Simulation summary

| Formula | Space group | experimental value | Theory | Result |
|---|---|---|---|---|
| LuSbTe | P4/nmm | - | r²SCAN+rVV10 | ρ 8.66 g/cm3; E_coh 4.01 eV/atom; density of states at the Fermi level 0.467 per eV per atom |
| tetragonal UON | P4/nmm | - | DFT (r2SCAN) | E_f -2.62 eV/atom |
| orthorhombic BaSbO₂Cl | Cmcm | volume = 20.63 Å³/atom (diffraction) | DFT (r2SCAN) | V/N 21.1 Å³ per atom |
| Rb2MnO4 | C2/m | - | r²SCAN+U | V/N 18.6 Å³ per atom |
| hexagonal Pd₂PbSb | P6̄m2 | - | DFT (r2SCAN) | occupied Pd d-state mismatch relative to copper 0.17 eV |
| LaYOs4B4 | F222 | - | DFT (r2SCAN) | bulk elastic modulus 204 GPa |
| orthorhombic CsLuCuSe₃ | Cmcm | - | r²SCAN+rVV10 | E_f -1.37 eV/atom |
| monoclinic LiAuSe₂ | C2/m | - | DFT (r2SCAN) | V/N 22.3 Å³ per atom |
| monoclinic NbSe₂I₂ | C2/m | - | r²SCAN+D4 | ρ 5.43 g/cm3; formation energy ΔEcp relative to the most competing phases -25 meV/atom |
| monoclinic LuYCu₂Te₄ | P2/m | - | r²SCAN+rVV10 | E_f -1.00 eV/atom |
| orthorhombic AgGaTe₂ | Pna2₁ | AgGaTe2 (chalcopyrite, I-42d): band gap = 1.32 eV (direct) | hybrid DFT (HSE06) | computed bandgap 1.29 eV |
| tetragonal Eu₂TiO₃Br | P4/nmm | - | DFT-PBE | net spin moment 0.13 Bohr magnetons per atom |